Simulation summary

r²SCAN gives TaRuCN (P4/mmm) (on the lattice of TaNbCN) a DOS within ~0.2 eV of E_F of 0.693 states/eV per atom and a ⟨v_F⟩ of 3.648 10⁵ m/s.
GGA-PBEsol predicts that AuTlSeTe (P3m1) (at 2 GPa) (remark: doubtful) has a DOS within ~0.2 eV of E_F of 0.310 states/eV per atom.
HSE06@PBE predicts that Sr₄AsNbO₈ (C2/m) has a calculated electronic band gap of 1.26 eV.
PET-OMAD-S (machine-learned potential) predicts that TiVGa₅ (Pmc2₁) (+1% biaxial strain in the (010) plane) has an average volume per atom of 15.6 A^3/atom.
DFT-LDA gives ReSTe (R3m) a formation energy per atom of -0.10 eV/atom.
GGA-PBE gives ScBN₂ (Cm) a minimum optical phonon frequency ω_min at the Γ point (imaginary modes negative) of -490.0 cm⁻¹.
HSE predicts that a two-dimensional crystal of TiSn₂S₃Se₃ (+0.5% uniaxial strain along a shortest lattice vector) (remark: doubtful) has an electron affinity (EA) of 5.76 eV.
GW (G₀W₀@PBE) predicts that matlockite PbFCl (-3% biaxial strain in the (100) plane) has a calculated E_g (direct) of 5.387 eV. When unstrained PbFCl (P4/nmm) is measured, the band gap is 5.2 eV (single crystal, reflection spectroscopy).
MACE-MPA-0 (machine-learned potential) gives Mg₂Co (P6₂22) a c44 of 16.48 GPa, a Hill-averaged Poisson ratio of 0.334, a v_L (polycrystal) of 5.285 km s⁻¹, a speed of sound (shear waves, polycrystal) of 2.641 km s⁻¹ and a θ_D^el of 342.0 K.
AM05 predicts that Ag₂PbGeTe₄ (Ama2) (-2.4% biaxial strain in the (001) plane) has an average volume per atom of 30.0 A^3/atom.
rigid-ion Morse (force field) gives TiSiO₄ (Cmmm) (+0.5% biaxial strain in the (001) plane) (remark: without LO-TO splitting) a highest Γ-point phonon frequency of 945 cm⁻¹.
GGA-PBE predicts that AuAgPb₃ (C2) (-3% uniaxial strain along [001]) has a DOS within ~0.2 eV of E_F of 0.427 states/eV per atom.
PBE+D3(BJ) predicts that HfMoS₄ (P-6m2) (-0.5% biaxial strain in the (0001) plane) has a strain perpendicular to the (0001) plane of 0.141 %.
MACE-MPA-0 (machine-learned potential) gives In₅Au₂Sb₇ (R3m) a minimum optical phonon frequency ω_min at the Γ point (imaginary modes negative) of 11.02 cm⁻¹.
DFT-LDA predicts that a sheet of Sb2S3 (+2% uniaxial strain in its plane, at right angles to a shortest lattice vector) has a calculated electronic band gap of 1.11 eV.
GGA-PBEsol gives a sheet of Hf2TiS5Se (on the lattice of Hf2ZrS5Se) an electron affinity (EA) of 5.59 eV.